At the GFN1-xTB (tight binding) level, NaCl-type silver(I) iodide shows a shear modulus (Hill average) of 16.78 GPa, a Young's modulus (Hill average) of 46.00 GPa, an elastic constant C11 of 96.44 GPa, an elastic constant C12 of 40.49 GPa and an elastic constant C44 of 11.76 GPa. As measured, AgI (β, P63mc) has a shear modulus of 4.4 GPa and a Young's modulus of 12 GPa.
At the PBE level, LiNaTe2 [No. 194] (remark: doubtful) shows a density of states within about 0.2 eV of the Fermi level of 0.087 states/eV per atom.
At the PBEsol level, CuNa2CsS2 [No. 99] shows a mean electron effective mass of 0.21 m_e.
According to PBE+U, CaFeCO4 [Cccm] has a formation energy of -2.2 eV/atom.
At the PBEsol level, Ge4SnSeTe4 [R3m] shows a volume of 26 Å³/atom.
At the PBEsol level, Co2RhIr [No. 166] ([0001]–[1-100] shear strain: +2.25%) (remark: doubtful) shows a net magnetic moment of 1.0 μB/atom.
According to r2SCAN+D4, Be4CdS3Se2 [No. 160] has a volume of 17 Å³/atom.
At the MACE-MPA-0 (machine-learned potential) level, NbTaN2 [No. 141] shows a lowest optical phonon at the zone centre (negative if imaginary) of -190.6 cm⁻¹.
According to PBE+D3(BJ), SnTeSeO8 [No. 156] has a density of 4.338 g/cm³, a mean distance to the nearest neighbour of 1.762 Å, a lattice constant a of 5.618 Å, a lattice constant c of 6.349 Å and a mean distance from the Se site to its 4 nearest neighbours of 1.666 Å.
At the HSE06 level, CaPb2Zr3O9 [P4mm] (-1.5% biaxial strain in the (001) plane) shows a calculated band gap of 3.7 eV.
According to PBE, gamma-CuTi (under 6 GPa pressure) has a volume of 14 Å³/atom. In experiments on CuTi (P4/nmm) at ambient pressure, the volume is 14.22 Å³/atom (diffraction).
According to r2SCAN, L12 PdAu3 has a Poisson's ratio (Hill average) of 0.425, a longitudinal speed of sound in a polycrystal of 3.378 km/s, a transverse speed of sound in a polycrystal of 1.217 km/s and an elastic Debye temperature of 159.7 K.
At the PBEsol level, CoFe2V [No. 123] (uniaxially strained by +1.5% along [100], zero transverse strain) (remark: doubtful) shows a mean distance to the nearest neighbour of 2.451 Å, a shortest distance from Co to its first shell of neighbours of 2.453 Å and a longest distance from Co to its first shell of neighbours of 2.906 Å.
At the LDA level, 4H-Si [P63/mmc] shows a calculated band gap of 0.6 eV. In the lab, Si (adamantine, Fd-3m) shows a band gap of 1.12 eV (300 K).
According to PBEsol, MgBe3S3Se [No. 160] has an elastic constant C13 of 38.21 GPa, an elastic constant C33 of 181.1 GPa, an elastic constant C44 of 23.00 GPa, a Poisson's ratio (Hill average) of 0.294, a longitudinal speed of sound in a polycrystal of 6.727 km/s and a transverse speed of sound in a polycrystal of 3.634 km/s.
According to PBEsol, NiPdSi2 [No. 26] (uniaxial strain ε = -2.4% along [100]) has a density of states within about 0.2 eV of the Fermi level of 0.287 states/eV per atom and a uniaxial stress, positive in tension of -1.717 GPa.